Computed values

According to GGA-PBEsol, In5As2P3 (R3m) (remark: doubtful: the gap is so narrow that the bands may be crossed or inverted) has a computed smallest direct gap of 0.042 eV. When In5As2P3 (alloy, F-43m) is measured, the band gap is 0.93 eV (film, 4 K, photoluminescence).

At the HSE06 hybrid DFT level, ordered Ba2GeSe0.5S3.5 (P1) shows a computed smallest direct gap of 3.262 eV.

At the HSE06 hybrid DFT level, Rb3BAs2 (C2/c) (under +5.4% shear between [001] and [010]) shows a computed smallest direct gap of 2.382 eV.

According to MS2, MgZn3S4 (P-43m) has a computed smallest direct gap of 2.777 eV. Experiment gives Zn0.75Mg0.25S (alloy, P63mc) a band gap of 3.95 eV (film, 300 K, optical transmission).

According to r2SCAN meta-GGA, Bi2SO6 (C2/c) has a computed smallest direct gap of 3.582 eV.

At the BEEF-vdW level, K2BaMo2O8 (R-3m) (+2% uniaxial strain parallel to [1-100]) shows a computed smallest direct gap of 4.622 eV.

According to HSE06 hybrid DFT, Cu2CdGeSSe3 (Cm) (external pressure of 3 GPa) has a computed smallest direct gap of 1.202 eV.

According to r2SCAN meta-GGA, HgZn5Se6 (C222) has a computed smallest direct gap of 1.293 eV.